First-principles data

Calculations on Ga$_2$In$_2$Te$_3$Se$_3$ [No. 8] (in the In$_2$Ga$_2$Te$_3$S$_3$ lattice) with GW (G₀W₀@r2SCAN) yield a calculated minimum vertical band gap of 1.233 eV. Calculations on CaPbSn2O6 [Pmm2] with HSE06@PBE yield a calculated minimum vertical band gap of 4.013 eV. With AM05, we obtain for α-copper(I) gallium oxide (uniaxial [11-20] strain of +1.5%) a calculated minimum vertical band gap of 1.586 eV. As measured, unstrained CuGaO2 (Pna21) has a band gap of 1.47 eV (powder, diffuse reflectance absorption edge). Calculations on AlAgSiO$_4$ [No. 82] with DFT (PBEsol) yield a calculated minimum vertical band gap of 2.533 eV. Calculations on Ge$_4$Se$_3$Te [No. 160] with r2SCAN+rVV10 yield a calculated minimum vertical band gap of 1.093 eV. Calculations on corrosive sublimate [No. 62] with evGW0@r2SCAN yield a calculated minimum vertical band gap of 5.814 eV. As measured, HgCl2 (Pnma) has a band gap of 4.4 eV. Calculations on AlIn$_3$P$_3$As [No. 156] (-2.25% equibiaxial strain in (0001), other strain components zero) with HSE06 hybrid DFT yield a calculated minimum vertical band gap of 1.508 eV, a direction-averaged hole mass m$_h$ (harmonic mean) of 0.244 m₀, a strain energy of 14.20 meV per atom and a mean in-plane stress (negative in compression) of -4.212 GPa. With HISS, we obtain for SnZrCa$_2$O$_6$ [No. 25] a calculated minimum vertical band gap of 5.848 eV.